Computed values

MgZnO2 (magnesium zinc oxide) (P3m1, trigonal), +3% biaxial strain in the (0001) plane by HSE06@PBE => calculated energy band gap 3.54 eV [experimental value: MgZnO2 (alloy, P63mc): band gap = 4.5 eV (film)]
GaAlN2 (P3m1), +1.5% biaxial strain in the (0001) plane by DFT-PBE => volume per atom 11.5 Å^3/atom
Sn3HgSe4 (tin mercury selenide) (R-3m, rhombohedral) by DFT-PBEsol => formation enthalpy -0.36 eV atom⁻¹
cadmium bromide, free-standing 2D crystal by RPBE => IP 7.34 eV
VCuI2F (C2/m, monoclinic) by DFT (LDA) => largest single-site spin moment (m_max) 1.866 Bohr magnetons
CuSn2ZnO4 (P4mm) by optB86b-vdW => calculated energy band gap 0.00 eV
InGaS3 (R-3), -1.5% uniaxial strain along [0001] by MACE-MPA-0 (machine-learned potential) => volume per atom 20.5 Å^3/atom
Ti2MnIr (P4/mmm) by RPBE => average v_F 3.419 10⁵ m/s